ordered Cd$_{0.75}$Hg$_{0.25}$Se$_{0.25}$Te$_{0.75}$ (space group P3m1), point defect Sb$_{Te}$ (next to 4 Cd), 1/12 substitution
functional: r2SCAN
substitution energy: 1.67 eV

Pd$_{4}$SrSi (space group Pmma), point defect V$_{Si}^{0}$, 24-site supercell, all Δμ = 0 relative to the elemental phases
functional: r2SCAN
E$_{form}$: 2.49 eV

tungsten dioxydichloride, nanosheet
functional: HISS
electron affinity (EA): 5.92 eV

In$_{3}$CuCa$_{3}$Si$_{2}$ (space group P$\bar{6}$2m)
functional: PET-OMat-S (machine-learned potential)
remark: without LO-TO splitting
top zone-centre optical mode: 251 cm^-1

SnGeSi(010) surface (space group Imma), H-terminated 8.4 Å slab
functional: r2SCAN
slab thickness between the outermost non-H nuclei: 6.266 Å
minimum interatomic distance excluding H atoms: 2.435 Å

SnIrSe (space group P2$_{1}$/c), point defect In$_{Sn}$, 1/12 substitution
functional: HSE06
calculated maximum bandgap in the neighbourhood of the Fermi energy: 0.803 eV
calculated energy of the lowest unoccupied state relative to the highest occupied state: 0.000 eV

AlZn$_{3}$Sc$_{4}$(11$\bar{2}$0) surface (space group R$\bar{3}$m), 9.4 Å thick
functional: r2SCAN
density of states within about 0.2 eV of the Fermi energy: 0.997 states/eV per atom

antifluorite magnesium methanide, point defect Rh$_{Mg}$, 6.25% Rh substitution
functional: HSE06
calculated maximum bandgap in the neighbourhood of the Fermi energy: 0.503 eV
calculated energy of the lowest unoccupied state relative to the highest occupied state: 0.000 eV

SrBa$_{2}$SeO$_{6}$(110) surface (space group Fm$\bar{3}$m), 5.9 Å thick
functional: HSE06
surface energy σ: 1.03 J/m2

Ir$_{3}$Si, (101)-oriented slab, ca. 11 Å thick, outermost iridium exchanged for ruthenium
functional: r2SCAN
density of states within about 0.2 eV of the Fermi energy: 0.733 states/eV per atom

CuAg$_{3}$(001) surface (space group P4/nmm), 15.3 Å thick
functional: PBEsol
work function Φ: 4.33 eV

Fe$_{4}$LuGe$_{2}$, (100)-oriented slab, ca. 10 Å thick, outermost germanium exchanged for tin
functional: HSE06
remark: doubtful
work function Φ: 4.60 eV

Cd$_{3}$PbSe$_{2}$S$_{2}$ (space group Cm)
functional: PET-MAD-S 1.6 (machine-learned potential)
compression modulus: 35 GPa

HgMnC$_{4}$N$_{4}$S$_{4}$ (space group I$\bar{4}$), point defect As$_{S}$, 1/8 substitution
functional: AM05
total magnetic moment per cell: 11 μ_B
maximum site-projected spin moment: 3.779 μ_B

lutetium orthoniobate(001) surface (space group C2/m), 20.2 Å thick
functional: PBEsol
valence band maximum below the vacuum level: 7.39 eV

MoTiHf$_{2}$Si$_{2}$ (space group P2$_{1}$/m)
functional: r2SCAN
volume: 16.8 Å^3/atom

CsHgTlCl6 (space group P312), (11-20) surface, 13.7 Å film
functional: N12-SX
electron affinity (EA): 4.49 eV

Zn$_{3}$Cu$_{2}$Ag (space group P4/mmm), point defect V$_{Cu}^{0}$, supercell of 24 atoms
functional: r2SCAN
density of states within about 0.4 eV of the Fermi energy: 0.251 states/eV per atom

Zn$_{2}$CuP$_{2}$O$_{8}$ (space group P$\bar{1}$)
functional: r2SCAN
remark: doubtful
m$_{e}$*: 5.10 m_e

NiPt$_{8}$(001) surface (space group I4/mmm), 7.7 Å thick
functional: r2SCAN
avg. NN distance r$_{NN}$: 2.675 Å
slab thickness between the outermost nuclei: 5.734 Å
shortest nearest-neighbor distance: 2.613 Å

LiSnBr3 (space group P21/m)
functional: r2SCAN
volume: 32.2 Å^3/atom

ordered Hf$_{0.5}$Zr$_{0.5}$SSe (space group P2/m)
functional: r2SCAN+D3(BJ)
lattice parameter a: 6.414 Å
b-axis length: 3.709 Å
cell parameter along the c axis: 12.12 Å

dinickel silicide(010) surface (space group Pmmn), 5.6 Å thick
functional: r2SCAN
avg. NN distance r$_{NN}$: 2.306 Å
slab thickness between the outermost nuclei: 4.001 Å
shortest nearest-neighbor distance: 2.291 Å

Mn$_{2}$GdSi$_{2}$ (space group I4/mmm)
functional: r2SCAN
net magnetic moment μ: 2.35 Bohr magnetons per atom
measured: saturation moment per atom 0.9 μB (tetragonal ThCr2Si2-type, 5 K, vibrating sample magnetometry)